ZrIBr (space group P21/m), non-spin-polarized by HSEsol => atomic volume 29.4 Å³/atom
Li2AlNbO5 (space group P4/nmm) by r2SCAN+D4 => ΔEf -2.87 eV per atom
sodium hyperoxide (NaO2) (space group Immm) by r2SCAN+rVV10 => atomic volume 12.5 Å³/atom; vs experimental value: NaO2 (Pnnm): volume = 13.53 Å³/atom (diffraction)
KVOF3 (space group Cm) by GGA-PBEsol => energy width of the frontier d-orbital band 0.75 eV, dominant hopping parameter t for the frontier d bands 0.096 eV, electronic dimensionality from the connectivity of the dominant hopping integrals 2, on-site energy spread within the frontier d manifold 0.00 eV
Sc2ZrC2Cl2 (space group R-3m) by r2SCAN+rVV10 => shear modulus of elasticity 42 GPa, Young's modulus E 104 GPa
arsenous iodide (AsI3) (space group R-3) by rev-vdW-DF2 => D_calc 5.13 g cm⁻³; vs experimental value: density = 4.73 g/cm³ (hexagonal, 298 K)
Hf3WN3 (space group P4/nmm) by r2SCAN meta-GGA => magnetic moment 0.00 μ_B/atom
CsCrF5 (space group Immm) by r2SCAN+U => D_calc 4.00 g cm⁻³, decomposition energy (negative if stable) 44 meV per atom